compound & space group & system & theory & remark & result & expt. \\
\hline
Hg₃ZnS₂Te₂ & #38 & - & HSE & - & mean atomic volume 29 Å^3/atom & - \\
ordered Al₀.₇₅Ga₀.₂₅O & #1 & uniaxial strain ∥ [001]: -1.2% & GGA-PBEsol & - & static dielectric constant 7 & - \\
Mg₂AgZn₂Hg & #12 & - & HISS & without LO-TO splitting & top zone-centre optical mode 249 cm⁻¹ & - \\
InAl₄GaN₆ & #8 & - & PET-OMAD-S (machine-learned potential) & - & longitudinal wave speed cL in a polycrystal 8.262 km/s; transverse acoustic velocity vT in polycrystalline form 4.634 km/s; θD^el 683.3 K & - \\
wurtzite CdSe & P63mc & +0.8% biaxial strain in the (11-20) plane & HSE & - & computed bandgap energy 1.5 eV & unstrained CdSe (hexagonal, P63mc): band gap = 1.8 eV \\
fluorite-type PtSn₂ & - & (111) plane strained biaxially by +1% & HSE & - & mean atomic volume 23 Å^3/atom & unstrained PtSn2 (Fm-3m): volume = 22.25 Å³/atom (diffraction) \\
CoPd₅GeSi₂ & #38 & - & GGA-PBEsol & - & lowest zone-centre optic mode frequency (negative when imaginary) 50.16 cm⁻¹; electron-phonon coupling constant λ 0.495; mean free path of electrons at 300 K 4.354 nm & - \\
Cd₅HgS₄Se₂ & #156 & - & GGA-PBEsol & - & lowest zone-centre optic mode frequency (negative when imaginary) 20.56 cm⁻¹; average lattice thermal conductivity at 300 K 3.317 W/(m K); in-plane (⊥ c) lattice thermal conductivity at 300 K 3.784 W/(m K); mean phonon thermal conductivity κph at 300 K, excluding phonon-isotope scattering 3.387 W/(m K) & - \\
K₂NaI₂Br & #71 & - & GGA-PBEsol & - & orientationally averaged electronic relative permittivity εr,∞ 2.965; long-wavelength index of refraction (isotropic average) 1.722 & - \\
ZrTi₂AgIn₂ & #139 & - & r2SCAN+SOC & - & mean atomic volume 19 Å^3/atom & - \\
MoTlOCl4 & C2 & +1.5% biaxial strain in the (100) plane, other dimensions held & r²SCAN & - & total magnetic moment per atom 0.1 μ_B/atom & - \\
Nb₂TiNi & #99 & - & RPA@r2SCAN & doubtful: it includes the strain energy of another functional's geometry & formation energy per atom -0.1 eV/atom & - \\
Ir5Cd & P4/mmm & - & GGA-PBEsol & - & elastic stiffness coefficient c33 420.3 GPa; elastic stiffness coefficient c44 113.9 GPa; isotropic Poisson ratio (VRH) 0.296; longitudinal wave speed cL in a polycrystal 4.843 km/s; transverse acoustic velocity vT in polycrystalline form 2.608 km/s; θD^el 353.3 K & - \\
ordered Cd₀.₄Zn₀.₆Se & #160 & - & r²SCAN & - & lowest zone-centre optic mode frequency (negative when imaginary) 26.37 cm⁻¹; average lattice thermal conductivity at 300 K 4.899 W/(m K); in-plane (⊥ c) lattice thermal conductivity at 300 K 5.638 W/(m K); mean phonon thermal conductivity κph at 300 K, excluding phonon-isotope scattering 5.040 W/(m K) & - \\
BaSrPdSi & #160 & - & rev-vdW-DF2 & - & mean atomic volume 34 Å^3/atom & - \\
PtNiAgAl3 & P4mm & - & LDA & - & density of states within about 0.4 eV of the Fermi energy 0.318 states/eV per atom & - \\